{"formula": "monoclinic Mg₂ZnN₂", "sg": "C2/m", "xc": "PBEsol", "calculated band gap [eV]": 0.6}
{"formula": "LaVO4", "sg": "P21/c", "case": "Ca substituting for La, 1 in 4", "xc": "r2SCAN", "calculated widest band gap in the vicinity of the Fermi level [eV]": 3.736, "calculated highest occupied to lowest unoccupied eigenvalue gap [eV]": 0.000, "lab value": "LaVO4 (P21/c): optical gap = 3.4 eV (roughly, from a Tauc plot that assumes an indirect gap, at room temperature, by diffuse reflectance, on a polycrystal)"}
{"formula": "tetragonal ZrWCoSi₂", "sg": "I4̄m2", "case": "Nb on the W site, 1 in 5", "xc": "HSE06", "D(E) averaged from about 0.4 eV below to about 0.4 eV above E_F [states/eV per atom]": 0.381, "spin polarization near E_F [%]": 5.46, "cell spin magnetic moment [μ_B]": 12.15, "maximum spin magnetic moment on a single atom [μ_B]": 1.907}
{"formula": "hexagonal ZrNi₂Sn", "sg": "P6₃/mmc", "case": "(101̄0) facet, 11.0 Å film", "xc": "r²SCAN+rVV10", "calculated band gap [eV]": 0.0, "lab value": "bulk ZrNi2Sn (Heusler, Fm-3m): band gap = 0 eV (a metal, no gap)"}
{"formula": "orthorhombic SrIr₂In₂", "sg": "Fmmm", "xc": "rev-vdW-DF2", "V/N [Å^3/atom]": 23}
{"formula": "rhombohedral Mo₃Se₃I", "sg": "R3̄", "case": "neutral antisite I on the Mo sublattice, 28-atom cell, from the pure elements", "xc": "r²SCAN+SOC", "remark": "doubtful: it includes the strain energy of another functional's geometry", "ΔE_f [eV]": 4.7}
{"formula": "trigonal SrBi₂O₆", "sg": "P3̄1m", "case": "Se on the O site, 1 in 18", "xc": "PBEsol", "substitution energy [eV]": 2.2}
{"formula": "hexagonal Hf₂Si", "sg": "P6̄2m", "xc": "r2SCAN", "cell parameter a [Å]": 7.262, "lattice constant c [Å]": 3.716, "density [g/cc]": 11.30, "mean nearest-neighbour distance [Å]": 2.740, "minimum distance between any two atoms [Å]": 2.627, "lab value": "Hf2Si (I4/mcm): density = 11.685 g/cm³ (X-ray)"}
{"formula": "cubic ScZrIrAg", "sg": "F4̄3m", "case": "(110) facet, 9.3 Å film", "xc": "r2SCAN", "surface energy γ [J m-2]": 1.4}
{"formula": "NbPd5Zn", "sg": "P4/mmm", "case": "neutral Pd-on-Zn antisite, 28-atom cell, from the pure elements", "xc": "r²SCAN+rVV10", "ΔE_f [eV]": 2.3}
{"formula": "MgZr4InC2", "sg": "P-6m2", "case": "Sn substituting for In, 1 in 4", "xc": "HISS", "D(E) averaged from about 0.4 eV below to about 0.4 eV above E_F [states/eV per atom]": 0.357}
{"formula": "trigonal Mg₃RhCu₂", "sg": "P3̄m1", "case": "(101̄0) facet, 11.4 Å film", "xc": "HSE06", "calculated band gap [eV]": 0.0}
{"formula": "tetragonal Ca₂Mg₃Y", "sg": "P4/mmm", "case": "In on the Mg site (14-fold site), 1 in 12", "xc": "GAM", "D(E) averaged from about 0.4 eV below to about 0.4 eV above E_F [states/eV per atom]": 0.856}
{"formula": "monoclinic In₂SSeTe", "sg": "Cm", "xc": "r²SCAN+D3(BJ)", "calculated band gap [eV]": 0.0}
{"formula": "ScCl3", "sg": "R-3", "xc": "LDA", "remark": "doubtful: it includes the strain energy of another functional's geometry", "enthalpy of formation [eV per atom]": -2.4, "lab value": "formation enthalpy = -215 kcal/mol, or -2.331 eV/atom (BiI3 type, 298 K)"}
{"formula": "trigonal ordered GaAs₀.₅Sb₀.₅", "sg": "P3m1", "xc": "PBEsol", "calculated highest occupied to lowest unoccupied eigenvalue gap [eV]": 0.000}